Compound; Space group; Case; experiment; Theory; Result
Zr5Sn3N; P6_3/mcm; -; -; r2SCAN; volume 19.9 Å³ per atom
CoIrB2; Pmc21; -; -; r2SCAN; "width of the hyperbolic range of photon energy 0.00 eV; chroma C* 2; lightness L* 79; redness a* 1; yellowness b* 1; least plasma energy over polarisations 1.51 eV"
LiBaCd3P3; R3m; -; -; r²SCAN+rVV10; "density 5.21 g/cm³; energy above competing phases 13 meV/atom; cohesive energy 2.98 eV/atom"
Li3Au2Ga3; P-4m2; -; -; PBEsol; volume 14.8 Å³ per atom
CuTh2AsN2; P6_3/mmc; temperature: 300; -; Boltzmann equation in PET-MAD, on a structure that the potential relaxed and DFT didn't; "mean lattice thermal conductivity at 300 K by the Boltzmann equation in a learned potential 5.07 W/(m K); lattice thermal conductivity in its best direction at 300 K by the Boltzmann equation in a learned potential 6.70 W/(m K); lattice thermal conductivity in its worst direction at 300 K by the Boltzmann equation in a learned potential 1.82 W/(m K); ratio of the best direction's lattice thermal conductivity to the worst's at 300 K by the Boltzmann equation in a learned potential 3.68; mean lattice thermal conductivity with one isotope of each element at 300 K by the Boltzmann equation in a learned potential 5.10 W/(m K); mean width of the phonons, as a share of their frequency, at 300 K by the Boltzmann equation in a learned potential 2.2 %"
Cs2ZrCl6; Fm-3m; -; formation enthalpy = -1992 kJ/mol, or -2.294 eV/atom (298 K); HSE06+D3; formation energy -2.30 eV per atom
Sr2ZnGaS; R3m; -; -; r2SCAN; volume 26.5 Å³ per atom
Tc4O11F6; P-1; -; -; r²SCAN+rVV10; formation energy -1.68 eV per atom
alpha-BeO; -; carriers: holes; -; a thermal average over PBEsol's bands (fitted to HSE06's, with spin-orbit coupling); holes' conductivity mass on HSE06's bands 1.758 mₑ
Nb4AsPTe4; P-3m1; -; -; r²SCAN+rVV10; "spin polarisation of the current, negative for the minority spin 0.0 %; root-mean-square Fermi velocity 4.39 10⁵ m/s; lowest plasma frequency of any direction 0.61 eV; resistivity times mean free path 23.2 10⁻¹⁶ Ω m²; resistivity times mean free path, along the best axis 15.8 10⁻¹⁶ Ω m²; resistivity times mean free path, along the worst axis 433.7 10⁻¹⁶ Ω m²"
WAsSe; Amm2; -; -; r2SCAN; net magnetic moment 0.00 μB per atom
Na3VS4; I-43m; -; -; r²SCAN+rVV10; static dielectric constant 12.2
LiSrP; P6_3/mmc; -; -; r²SCAN+rVV10; "density 3.16 g/cm³; energy above competing phases -72 meV/atom; cohesive energy 3.53 eV/atom"
MgAu2Al; Fm-3m; -; -; r2SCAN; volume 16.7 Å³ per atom
Cu3In3Te4I4; P-4; -; -; HSE06; calculated least direct gap 1.52 eV
Nb5Ga4; P6_3/mcm; -; volume = 16.60 Å³/atom (diffraction); a learned potential, at 300 K with vibrations, on a structure that the potential relaxed and DFT didn't; volume at 300 K with vibrations by a learned potential 16.58 Å³ per atom
TlBa2PbO6; R-3; -; -; r²SCAN, from the optical spectrum; plasma energy of the free electrons 2.63 eV
BaMg3In2; P6/mmm; -; -; PBEsol; formation energy -0.23 eV per atom
Ba2ZnTeO6; R-3m; -; -; r²SCAN+rVV10; net magnetic moment 0.00 μB per atom
LaAgCdP2; P3m1; -; -; r²SCAN, of the electrons alone, at long wavelengths; "refractive index 3.640; birefringence 0.043"
Li3NbS4; P-43m; -; -; r²SCAN+D3; net magnetic moment 0.00 μB per atom
ThSiI; P-3m1; -; -; r²SCAN+rVV10, from the optical spectrum; plasma energy of the free electrons 3.92 eV
La2Ga2P; R-3m; -; -; r²SCAN+rVV10; formation energy -1.22 eV per atom
chalcopyrite CuGaS2; I-42d; -; volume = 18.75 Å³/atom (diffraction); r²SCANh; volume 18.6 Å³ per atom
Rb2AgAs; Cmcm; -; -; r²SCAN+rVV10 with independent particles and r²SCAN+rVV10's gap; "electronic permittivity by independent particles 6.97; spread of the onset of absorption between polarisations 0.32 eV"
CaCo2Ge2; I4/mmm; -; -; r2SCAN; volume 15.9 Å³ per atom
SbSeBr; P3m1; -; -; HSE06; calculated least direct gap 1.36 eV
Pb2ZnO2I2; C2/m; -; -; r2SCAN; electronic permittivity 6.17
NiPtS2; Pmmm; -; -; r2SCAN; volume 17.1 Å³ per atom
Cs2SnO3; Cmcm; -; -; r²SCAN+rVV10, calibrated; isomer shift of ¹¹⁹Sn 0.48 mm/s
beta-InSe; P63/mmc; start: r²SCAN; band gap = 1.34 eV (as the energy of the lowest free exciton, at 17 K, by optical absorption, on a single crystal); GW (G₀W₀@r²SCAN); calculated band gap 1.47 eV
YNi3Ge2; P6/mmm; -; -; r2SCAN; formation energy -0.53 eV per atom